Simulation summary

Crystal  Symmetry  System  Theory  Calculated band-gap energy [eV]  experimental value
LiMnNbO4  P4322  -  PBE0  4.42  -
LiZnPS4  I-4  at 0.5 GPa  DFT (r2SCAN)  3.06  LiZnPS4 (I-4) at ambient pressure: band gap 3.38 eV (powder, optical gap)
AlYO3  P3m1  -  PBE0  5.51  -
fluorite CdF2  Fm-3m  +2.4% biaxial strain in the (111) plane  PBE+D3  2.87  unstrained CdF2 (Fm-3m): band gap 8.0 eV (approximate)
Cr3Ge  Pm-3n  -  PW91  0.00  band gap 0 eV (A15, a metal, no gap)
Ti2CO2  I-4m2  +2.4% biaxial strain in the (110) plane  GLLB-SC  1.96  -
CrMoN2  P-3m1  +2% biaxial strain in the (0001) plane, other dimensions held  DFT (PBEsol)  0.00  -
WMo  Cmmm  -1% biaxial strain in the (001) plane  DFT (PBE)  0.00  -
ordered Sc0.5In0.5N  Cmmm  -  hybrid DFT (HSE06)  2.09  -
Cd3HgZn2S6  P3m1  -  DFT (PBE)  0.76  -
Si  -  at 3 GPa  hybrid DFT (HSE06)  1.16  Si (diamond structure, Fd-3m) at ambient pressure: band gap 1.12 eV
Mn3SnO  P-4m2  -  hybrid DFT (HSE06)  0.00  -